PET-OMAD-S+D3(BJ) (machine-learned potential) predicts that In2GaAl2BAs6 (space group P1) (P1 ordering, 55% unlike pairs) has a cell volume per atom of 22.0 Å^3/atom.
BLYP gives TaZn (space group P4/nmm) a computed VBM–CBM gap of 0.00 eV.
LDA gives Mn2C (space group P63/mmc) a computed VBM–CBM gap of 0.00 eV.
GGA-PBEsol gives Zr2Ta3NbN2 (space group P4mm) (-1.6% biaxial strain in the (001) plane) a density of states within about 0.2 eV of the Fermi energy of 0.642 states/eV per atom, a strain-induced change in total energy of 8.525 meV/atom and a mean biaxial stress (tension positive) of -5.655 GPa.
HSE predicts that Be3Zn3S4Te2 (space group P3m1) (ε_biax = -1.5% in the (0001) plane) has an out-of-plane strain normal to (0001) of 0.711 %.
PBEsol+DMFT predicts that MnNiZn6 (space group I4/mmm) (under 12 GPa) has a highest long-lived on-site d-electron moment in the paramagnetic (PM) phase of 1.427 μ_B, a max. instantaneous d moment of 2.355 μ_B and a m*/m_band of 2.146.
PET-OMAD-S (machine-learned potential) predicts that PdSn4 (space group Ccce) has a cell volume per atom of 23.5 Å^3/atom. In the lab, it shows a volume of 23.55 Å³/atom (diffraction).
PET-MAD-S 1.6 (machine-learned potential) predicts that TaC (space group P63/mmc) (starting prototype: wurtzite) has a cell volume per atom of 13.0 Å^3/atom. Measurements on TaC (Fm-3m) find a volume of 11.04 Å³/atom (diffraction).